First-principles data

Q: What does DFT (PBEsol) give for monoclinic nickel zinc oxide (NiZnO2) (Cm) (remark: not the ground state)?
A: The density is 5.732 g/cm3, the mean nearest-neighbour distance is 1.927 Å, the cell parameter a is 5.501 Å, the lattice parameter b is 3.221 Å, the c-axis length is 5.410 Å and the β angle of the conventional unit cell is 109.4 degrees.

Q: What does PET-MAD-S 1.6 (machine-learned potential) give for Ta3V3GaGe (R3) (-1.5% biaxial strain in the (10-10) plane)?
A: The volume per atom is 15.1 A^3/atom.

Task: estimate the hybrid DFT (HSE06) result for an isolated sheet of zirconium platinum selenide (ZrPtSe4).
Answer: computed electronic band gap 0.80 eV

Task: estimate the PBE+D3(BJ) result for rhombohedral lead manganese iodide (PbMnI4) (R-3m).
Answer: density 5.830 g/cm3, mean nearest-neighbour distance 3.065 Å, cell parameter a 4.261 Å, c-axis length 41.83 Å and mean bond length between the Mn site and its 6 nearest neighbours 2.926 Å

Task: estimate the DFT (r2SCAN) result for cubic cadmium lead oxide (CdPbO3) (Pm-3m) (remark: doubtful).
Answer: average DOS within approximately ±0.2 eV of the Fermi level 0.054 states/eV per atom

Q: What does HSE03 give for an isolated sheet of Ge2PBr (strained +2% along both in-plane axes)?
A: The ionization potential (IP) is 5.68 eV.

Q: What does mBJ give for monoclinic Ag2CO3 (C2/m)?
A: The computed Eg^dir is 2.448 eV.

Task: estimate the PBE+D3(BJ) result for rhombohedral indium selenide (InSe) (R3m) (+0.75% (0001) biaxial strain).
Answer: computed electronic band gap 0.19 eV
Experimentally, unstrained InSe (γ, R3m) has a band gap of 1.26 eV (single crystal, 300 K, direct).

Task: estimate the DFT (PBEsol) result for orthorhombic palladium nickel boride (Pd2NiB3) (Cmcm) (+3% axial strain along [010] at fixed cross-section).
Answer: mean nearest-neighbour distance 2.010 Å, shortest B–neighbor distance in the first coordination shell 1.755 Å and distance from B to its farthest first-shell neighbor 1.817 Å

Q: What does GW (G0W0 from PBEsol) give for β-GaSe (P63/mmc) (+1.6% biaxial strain in the (0001) plane)?
A: The computed electronic band gap is 1.28 eV.
Experiment gives unstrained GaSe (P63/mmc) a band gap of 1.92 eV (powder, diffuse reflectance).

Q: What does PBE+D3(BJ) give for tetragonal Si2CGe (P-4m2)?
A: The volume per atom is 14.9 A^3/atom.

Q: What does LAK give for PbSiAsSb (R3m)?
A: The computed electronic band gap is 0.50 eV.

Task: estimate the GFN1-xTB (tight binding) result for rhombohedral SnSi4CGe4 (R3m) (at a pressure of 4 GPa).
Answer: average DOS within approximately ±0.2 eV of the Fermi level 0.142 states/eV per atom

Q: What does r2SCAN+rVV10 give for 1T-TaSe2 (P-3m1)?
A: The volume per atom is 22.1 A^3/atom.
Experiment gives TaSe2 (P63/mmc) a volume of 21.58 Å³/atom (diffraction).

Task: estimate the revTPSS result for hexagonal intermetallic FePd (P-6m2).
Answer: volume per atom 13.3 A^3/atom

Q: What does DFT (PBEsol) give for trigonal gallium scandium nitride (GaScN2) (P3m1)?
A: The lowest optical phonon frequency at Γ (imaginary shown as negative) is 145.9 cm-1, the average high-frequency dielectric constant is 6.603, the orientationally averaged refractive index in the long-wavelength limit is 2.570 and the signed birefringence (nε − nω) is -0.039.

Task: estimate the DFT (r2SCAN) result for hexagonal indium copper scandium oxide (InCuSc2O4) (P-6m2).
Answer: volume per atom 13.5 A^3/atom

Q: What does DFT-LDA give for tetragonal aluminum indium gallium arsenide (AlInGa6As8) (I-42m) (+1% axial strain along [100] at fixed cross-section)?
A: The hole eff. mass (directional harmonic avg.) is 0.075 m₀, the E(ε) − E(0) is 0.691 meV/atom and the uniaxial normal stress (compression negative) is 1.088 GPa.

Task: estimate the LDA+U result for GeCl2 (P-3m1).
Answer: volume per atom 23.8 A^3/atom

Q: What does PBE+U give for tetragonal lanthanum manganese hafnium oxide (La2MnHfO6) (P4/mmm)?
A: The magnetic moment per atom is 0.46 Bohr magnetons per atom.

Q: What does DFT (r2SCAN) give for orthorhombic LaLuO3 (remark: doubtful)?
A: The electron effective mass m* is 2.28 m₀.

Q: What does PET-OMat-S (machine-learned potential) give for Cd5ZnS6 (Cm)?
A: The formation energy from the elements is -0.67 eV per atom.

Q: What does DFT-LDA give for an isolated sheet of Al2SeS (strained +2% along both in-plane axes)?
A: The E_vac − E_CBM is 4.24 eV.

Q: What does DFT (r2SCAN) give for monoclinic WNb3C2N2 (Pm)?
A: The volume per atom is 10.9 A^3/atom.